Calculated properties

Formula & Space group & System & Functional & Remark & Average volume per atom [A^3/atom] & expt. \\
\hline
HfAu5Zn4 & P4/mmm & -1% biaxial strain in the (001) plane & MACE-MPA-0 (machine-learned potential) & - & 17 & - \\
rhombohedral PbCd$_4$S$_5$ & R3m, #160 & - & PET-OMat-S (machine-learned potential) & - & 28 & - \\
Sr2GeO4 & P21/c & - & SevenNet-0 (machine-learned potential) & - & 15 & - \\
GaAlAsBi & Pmn21 & - & r2SCAN+rVV10 & - & 27 & - \\
MnTcF6 & Fm-3m & spins alternating (001) planes & PBEsol & - & 16 & - \\
orthorhombic SnCu$_3$O$_4$ & Amm2, #38 & - & PBEsol & - & 12 & - \\
LaCe5IrSe2 & Amm2 & - & MACE-MPA-0 (machine-learned potential) & - & 26 & - \\
triclinic ordered BeGe$_{0.5}$Si$_{0.5}$As$_2$ & P1, #1 & - & PET-OMAD-S (machine-learned potential) & - & 19 & - \\
monoclinic AgBi$_3$O$_6$ & P2/m, #10 & - & PBEsol & - & 15 & - \\
alpha-CO & P213 & - & BEEF-vdW & - & 23 & - \\
tetragonal Li$_3$NbO$_8$ & I$\bar{4}$2m, #121 & - & r2SCAN & - & 11 & - \\
MnP-type palladium monogermanide & - & - & PET-OMAD-S (machine-learned potential) & - & 16 & volume = 15.75 Å³/atom (diffraction) \\
wolframite indium tantalate & P2/c, #13 & +2% (010) biaxial strain & CHGNet 0.3.0+D3(BJ) (machine-learned potential) & - & 13 & unstrained InTaO4 (P2/c): volume = 11.98 Å³/atom (diffraction) \\
rhombohedral CsLaS$_2$ & R$\bar{3}$m, #166 & - & PET-OMat-S (machine-learned potential) & - & 33 & - \\
tetragonal Rb$_2$CoF$_4$ & I4/mmm, #139 & ferromagnetic (101) planes stacked antiferromagnetically & PBEsol & - & 16 & - \\
tetragonal CsRbSnI$_6$ & P4$_2$/mmc, #131 & - & PET-OMat-S (machine-learned potential) & - & 48 & - \\
C₁₂H₈AgN₅O₃ & #5 & pressure: 1.5 GPa & CHGNet 0.3.0+D3(BJ) (machine-learned potential) & - & 10 & C12H8AgN5O3 (C2) at ambient pressure: volume = 11.46 Å³/atom (293 K, diffraction) \\
triclinic C$_{10}$H$_6$Cl$_2$N$_2$S$_2$ & P$\bar{1}$, #2 & under an applied pressure of 4 GPa & rVV10 & - & 11 & C10H6Cl2N2S2 (P-1) at ambient pressure: volume = 12.72 Å³/atom (153 K, diffraction) \\
tetragonal SrMnAs$_2$ & I4/mmm, #139 & under an applied pressure of 1.5 GPa & SevenNet-0 (machine-learned potential) & - & 21 & - \\
rhombohedral LaCrH$_6$ & R$\bar{3}$m, #166 & - & optB86b-vdW & not the ground state & 9 & - \\
rhombohedral PbHfS$_3$ & R$\bar{3}$, #148 & - & MACE-MPA-0 (machine-learned potential) & - & 25 & PbHfS3 (Pnma): volume = 23.40 Å³/atom (diffraction) \\
cubic Ba$_2$MnCrO$_6$ & Fm$\bar{3}$m, #225 & under an applied pressure of 10 GPa & PBEsol & - & 11 & - \\
HfS3 & Cmcm & +2% biaxial strain in the (010) plane & HSE06+D3 & - & 22 & - \\
monoclinic ordered CuInS$_{1.5}$Te$_{0.5}$ & C2, #5 & under an applied pressure of 4 GPa & HSE06 & - & 22 & - \\
tetragonal ordered TiVSi$_2$As$_{1.5}$P$_{0.5}$ & I4mm, #107 & - & MS1 & - & 15 & - \\
orthorhombic Ba$_4$MnCuSi$_6$ & Fmm2, #42 & - & PBEsol & not the ground state & 25 & - \\
monoclinic Mg$_4$La$_4$N$_4$SO$_3$ & Cm, #8 & - & PBEsol & - & 17 & - \\
monoclinic GeCl$_2$Br$_2$ & C2/c, #15 & under an applied pressure of 6 GPa & r2SCAN+D3(BJ) & - & 24 & - \\
trigonal W$_2$TiMoTe$_8$ & P3m1, #156 & -0.8% uniaxial strain parallel to [1$\bar{1}$00] & rev-vdW-DF2 & - & 26 & - \\
rhombohedral Au$_2$AgSn$_4$ & R$\bar{3}$m, #166 & under an applied pressure of 4.5 GPa & r2SCAN & - & 23 & - \\
tetragonal Be$_2$CuInTe$_4$ & I$\bar{4}$2m, #121 & - & r2SCAN & - & 26 & - \\
rhombohedral CdAsP & R3m, #160 & - & PBEsol & - & 20 & - \\